Simulation summary

1. ordered Cd₀.₄Zn₀.₆Se₀.₂Te₀.₈ (R3m, rhombohedral): r2SCAN calculated band gap 1.02 eV
2. RuDyAsO (P4/nmm, tetragonal), constrained to the LaRuAsO lattice: PBEsol+DMFT (remark: 4f levels left out) calculated band gap 0.00 eV
3. GaIn₆As₇ (R3m, rhombohedral): r2SCAN50 calculated band gap 2.58 eV
4. Al₂Mo₅TiC₄ (P3m1, trigonal): HSE06 calculated band gap 0.00 eV
5. Ge7C (Amm2), -1.6% biaxial strain in the (001) plane: r2SCAN calculated band gap 0.00 eV
6. SbSBr (C2/m), at 8 GPa: vdW-DF2 calculated band gap 1.04 eV [experiment: SbSBr (Pnma) at ambient pressure: band gap 2.2 eV (single crystal, photoconductivity spectrum)]
7. CuZn2Ge (P63/mmc), on the lattice of IrZn2Ge: LDA+SOC calculated band gap 0.00 eV
8. ordered SnS₁.₅Te₀.₅ (Pm, monoclinic), constrained to the W₂S₃Te lattice: r2SCAN+D3(BJ) calculated band gap 0.00 eV
9. Y4AsBiSb2 (Cmmm), -3.6% biaxial strain in the (001) plane, other dimensions held: HSE06 calculated band gap 0.00 eV
10. Ag2AlBTe3Se (P1): HSE06 calculated band gap 2.03 eV
11. ordered Ba₀.₇₅Sr₀.₂₅O (Pm3̄m, cubic), strained +3% in shear between [110] and [001]: LDA calculated band gap 1.79 eV
12. Pd₂Ta (Immm, orthorhombic), +3.6% equibiaxial strain in (001): MS2 calculated band gap 0.00 eV
13. TaPd3 (Pmmn): rMS-RPBEl calculated band gap 0.00 eV
14. chalcostibite CuSbS₂, P = 6 GPa: BEEF-vdW calculated band gap 0.85 eV [experiment: CuSbS2 (Pnma): optical gap 1.5 eV (surface oxidised to antimony oxide, optical measurements)]
15. Zn₃CoMg₂ (R3̄m, rhombohedral): HISS calculated band gap 0.00 eV
16. IrSrCsH₆ (F4̄3m, cubic): LDA calculated band gap 2.78 eV
17. sphalerite-type CdSe: GW (G0W0 from PBEsol) calculated band gap 1.19 eV [experiment: band gap 1.7 eV (sphalerite, 300 K, direct)]
18. SnCoLa₃ (Pm3̄m, cubic), +1.6% equibiaxial strain in (111): HSE06 calculated band gap 0.00 eV
19. ordered Ge₀.₂₅Si₀.₇₅C (P4̄m2, tetragonal), +3% strain along [001], no Poisson relaxation: GFN1-xTB (tight binding) calculated band gap 1.98 eV
20. Ba3Bi2 (P-3m1): WC (remark: doubtful: the gap is so narrow that the bands may be crossed or inverted) calculated band gap 0.09 eV
21. CdZnSe2 (Pmc21): HSE12s calculated band gap 1.97 eV [experiment: CdZnSe2 (alloy, F-43m): band gap 2.1 eV (experimental value quoted from Adachi's 2009 compilation)]
22. HfSn₂SiO₆ (R3, rhombohedral), -2% equibiaxial strain in (0001): evGW0@r2SCAN calculated band gap 3.22 eV
23. LaRu2SiP (I4mm): HSE06 calculated band gap 0.00 eV
24. CdSiF₆ (R3̄, rhombohedral): HSE06 calculated band gap 7.46 eV